formula	symmetry	case	theory	result	observed
ilmenite-type ZnTiO3	R-3	-	HSE06+BSE	binding energy of the first direct exciton 0.536 eV; E_opt (first bright exciton) 4.267 eV; refractive index at 589 nm including excitonic effects 2.329	-
zincblende MgTe	-	+0.8% uniaxial strain along [001]	DFT (PBEsol)	atomic volume 33.4 Å^3/atom	unstrained MgTe (P63mc): volume = 33.00 Å³/atom (diffraction)
rock-salt NbC	Fm-3m	+2.25% uniaxial strain along [111], other dimensions held	optB88-vdW	electronic DOS in a window of about ±0.2 eV centered on the Fermi energy 0.391 states/eV per atom; average electron speed at the Fermi level 7.621 10⁵ m/s; elastic strain energy 8.820 meV/atom; uniaxial tensile stress (negative in compression) 10.95 GPa	-
rhombohedral Ba₂AgCu₂	R-3m, #166	-	PET-MAD-S 1.6 (machine-learned potential)	lowest optical phonon frequency at Γ (imaginary shown as negative) 31.61 cm^-1	-